- AgNiPS<sub>4</sub> [P2<sub>1</sub>/c]: r2SCAN+rVV10 mean atomic volume 19.5 Å^3/atom
- CaVO<sub>3</sub>F [Pnma]: r2SCAN meta-GGA mean atomic volume 12.1 Å^3/atom
- TiTa<sub>7</sub>Fe<sub>4</sub>Ir<sub>6</sub>Sn<sub>8</sub> [Pmm2]: r2SCAN meta-GGA mean atomic volume 18.2 Å^3/atom
- MnV<sub>11</sub>N<sub>6</sub>H<sub>2</sub> [Pm]: r2SCAN meta-GGA mean atomic volume 9.4 Å^3/atom
- CsCuFe2Se4 [Pma2]: r2SCAN meta-GGA mean atomic volume 30.1 Å^3/atom
- La<sub>2</sub>SbO<sub>5</sub> [P2<sub>1</sub>/c]: r2SCAN+rVV10 mean atomic volume 15.3 Å^3/atom
- Ba<sub>3</sub>YWAs<sub>5</sub> [P2<sub>1</sub>/c]: r2SCAN meta-GGA mean atomic volume 32.4 Å^3/atom
- BiGeS<sub>4</sub> [P-1]: r2SCAN+rVV10 mean atomic volume 27.4 Å^3/atom
- Zr2Ta4Ge5 [Ibam], no spin: r2SCAN meta-GGA mean atomic volume 17.2 Å^3/atom
- Fe<sub>2</sub>CuGe [P4/mmm]: r2SCAN meta-GGA mean atomic volume 12.3 Å^3/atom
- PdSnGe [P3m1]: r2SCAN meta-GGA mean atomic volume 21.3 Å^3/atom
- K<sub>5</sub>SiN<sub>3</sub> [P-62m]: r2SCAN meta-GGA mean atomic volume 22.3 Å^3/atom
- LaYMgO<sub>4</sub> [P-3m1]: r2SCAN meta-GGA mean atomic volume 14.1 Å^3/atom
- YScO<sub>3</sub> (yttrium scandate) [R3c]: r2SCAN meta-GGA mean atomic volume 12.8 Å^3/atom
- CaMgRh<sub>2</sub>O<sub>5</sub> [P2<sub>1</sub>/m]: r2SCAN meta-GGA mean atomic volume 10.6 Å^3/atom
- SrSc<sub>2</sub>SiO<sub>6</sub> [Pnma]: r2SCAN meta-GGA mean atomic volume 12.0 Å^3/atom
- Ba3MoS6 [P21/c]: r2SCAN meta-GGA mean atomic volume 29.2 Å^3/atom
- Ni4BeSi7 [P-43m]: r2SCAN meta-GGA mean atomic volume 12.6 Å^3/atom
- Zr2Te5 [P21/m]: r2SCAN+rVV10 mean atomic volume 30.8 Å^3/atom
- Ti<sub>4</sub>Fe<sub>3</sub>Ir<sub>2</sub>Sb<sub>3</sub> [R3m]: r2SCAN meta-GGA mean atomic volume 16.6 Å^3/atom
- LaTiGe<sub>3</sub> [P6<sub>3</sub>/mmc]: r2SCAN meta-GGA mean atomic volume 20.4 Å^3/atom
- PdGaF<sub>7</sub> [P-1]: r2SCAN+rVV10 mean atomic volume 11.5 Å^3/atom
- ErMn<sub>7</sub>O<sub>12</sub> [Im-3]: r2SCAN+U mean atomic volume 10.2 Å^3/atom
- B<sub>2</sub>O<sub>3</sub> (boron oxide) [P6<sub>1</sub>]: r2SCANh mean atomic volume 7.1 Å^3/atom; vs experiment: B2O3 (P3121): volume 9.05 Å³/atom (diffraction)
- AgGeF<sub>3</sub> [P2<sub>1</sub>/c]: r2SCAN meta-GGA mean atomic volume 15.5 Å^3/atom
- Te<sub>2</sub>SO<sub>7</sub> [Pmn2<sub>1</sub>], no spin: r2SCAN+rVV10 mean atomic volume 14.2 Å^3/atom; vs experiment: Te2SO7 (Pmn21): volume 14.33 Å³/atom (diffraction)
- GdO (gadolinium monoxide) [P-3m1]: r2SCAN meta-GGA mean atomic volume 19.8 Å^3/atom
- KF<sub>3</sub> [I4/mcm]: HSE06 hybrid DFT mean atomic volume 16.5 Å^3/atom
- Cu<sub>2</sub>AgP<sub>2</sub> [P2<sub>1</sub>/c]: r2SCAN+rVV10 mean atomic volume 14.8 Å^3/atom
- Sr<sub>4</sub>SnO<sub>5</sub> [P2<sub>1</sub>/c]: r2SCAN meta-GGA mean atomic volume 17.2 Å^3/atom
- K<sub>2</sub>TaNb<sub>3</sub>O<sub>11</sub> [P1]: r2SCAN meta-GGA mean atomic volume 12.6 Å^3/atom
- Ra2Sb2Te3 [R-3m]: rev-vdW-DF2 mean atomic volume 45.5 Å^3/atom